MgCrN₂ (P6₃/mmc)
functional: r2SCAN
bulk modulus: 211 GPa

Mn2InSbO6 (R3)
functional: r2SCAN+U
bulk modulus: 154 GPa

AgCd₂GaSe₂S₂ (Cm)
functional: r2SCAN+rVV10
formation energy: -0.59 eV per atom

BiNiO3 (R3)
functional: r2SCAN+U
largest atomic moment: 1.67 μB
magnetisation: 0.00 T
lead of parallel spins over the best other order: -51 meV per magnetic atom
lab value: BiNiO3 (P-1): ordered moment 1.76 μB (for Ni, 5 K, neutron powder diffraction)

Hf₃N₄ (100) surface (Pnma)
functional: r2SCAN
surface energy: 1.69 J/m²

GdAgMg₈Hg₂₂Te₃₂ (P4̄2m)
functional: r2SCAN+rVV10
bulk modulus: 41 GPa

Ba6SrCuSn8O24 (Cmcm)
functional: r2SCANh
remark: the magnetic order is undecided
net magnetic moment: 0.03 μB per atom

pyrochlore Y₂Ti₂O₇
functional: the study of doping limits (r2SCAN, against HSE06's band edges)
n-type doping limit below the conduction-band bottom: 0.43 eV
p-type doping limit above the valence-band top: 1.56 eV

Si₃₃C₃₁ (Pm), start: r²SCAN
functional: GW (G0W0 from r2SCAN)
theoretical band gap: 2.37 eV

GaS (P6̄2c)
functional: rev-vdW-DF2
density: 3.73 g/cm³
energy above competing phases: 8 meV/atom
lab value: GaS (P63/mmc): density 3.86 g/cm³ (298 K)

CrNbO4 (I41md)
functional: r2SCAN+U
largest atomic moment: 2.41 μB
magnetisation: 0.00 T
lead of parallel spins over the best other order: -1 meV per magnetic atom

PbSn₂(SO₄)₂(SeO₄)₄ (P1̄)
functional: r2SCAN+rVV10
theoretical least direct gap: 2.20 eV